Cu3Ag3Sn2Bi2 in Pm; r²SCAN+SOC; heat of formation 0.2 eV per atom
Sb₂Ga₂PAs₃ in F4̄3m, no. 216; PET-OMAD-S (machine-learned potential); heat of formation 0.2 eV per atom
C₂₈H₃₀O₂S₂ in P1̄, no. 2, at 1.5 GPa; r²SCAN+D3(BJ) (remark: without LO-TO splitting); maximum zone-center phonon frequency (no LO-TO splitting) 3213 cm^-1
MgSiO₃ post-perovskite in Cmcm, no. 63; SevenNet-l3i5 (machine-learned potential); V/N 8 Å³/atom; vs expt.: MgSiO3 (Pbca): volume = 10.41 Å³/atom (diffraction)